DFT results

Compound	Symmetry	Case	measured	Theory	Remark	Result
Cu₃Se₂	R32	-	Cu3Se2 (P-421m): volume = 17.54 Å³/atom (diffraction)	MACE-MPA-0 (machine-learned potential)	-	cell volume per atom 17.4 Å3/atom
PbCdSe₂	R3̄m	-	-	DFT-r2SCAN	-	effective mass of electrons 0.20 m_0
LaRhP	I41md	-1.6% uniaxial strain along [110]	-	optB88-vdW	-	cell volume per atom 20.9 Å3/atom
Nb₅Fe	P4/mmm	+1.6% biaxial strain in the (001) plane	-	MEAM (force field)	-	energy difference ΔE with respect to the unstrained lattice 5.379 meV/atom; mean biaxial stress (tension positive) 3.121 GPa
Li₂O	P4₂/mnm	+3% biaxial strain in the (001) plane	unstrained Li2O (Fm-3m): volume = 8.22 Å³/atom (diffraction)	rigid-ion Morse (force field)	-	cell volume per atom 10.4 Å3/atom
HfTaW₂C₄	Cmmm	on the lattice of HfTaNb2C4	-	DFT (LDA)	-	electronic density of states near the Fermi level (within about 0.2 eV) 0.381 states/eV per atom
CaP	P6̄m2	-	-	revPBE0	-	calculated VBM–CBM gap 1.71 eV
ThTlInF₆	P6̄	-1.5% biaxial strain in the (0001) plane	-	DFT-r2SCAN	without LO-TO splitting	maximum zone-center phonon frequency (no LO-TO splitting) 448 cm^-1
YPdIn	P-62m	-	-	DFT-HSE06	-	calculated VBM–CBM gap 0.00 eV
B₅N₃As₂	Imm2	-	-	GFN1-xTB (tight binding)	-	calculated minimum direct band gap 1.366 eV
GeSiC	P3m1	at 12 GPa	-	DFT-HSE06	-	cell volume per atom 12.8 Å3/atom
AuMnO₂	C2/m	-	-	DFT-r2SCAN	not the ground state; without LO-TO splitting	maximum zone-center phonon frequency (no LO-TO splitting) 638 cm^-1
MoAs	P6̄m2	-3% uniaxial strain along [0001]	-	HSEsol+SOC	-	electronic density of states near the Fermi level (within about 0.2 eV) 0.385 states/eV per atom; mean Fermi speed 6.146 10⁵ m/s
Ti₂Nb₅	R3̄m	-	-	RPA@r2SCAN	-	ΔHf 0.02 eV per atom
In4NPAs2	Amm2	-	-	DFT-r2SCAN	-	mass density 5.618 g/cm^3; average nearest-neighbor distance ⟨dNN⟩ 2.396 Å; lattice parameter along the a axis 4.078 Å; cell length b 8.190 Å; c 11.58 Å; mean nearest-neighbor distance dNN(In) 2.331 Å
YRhCuSi2	I-4m2	-	-	r2SCAN-L	-	cell volume per atom 16.1 Å3/atom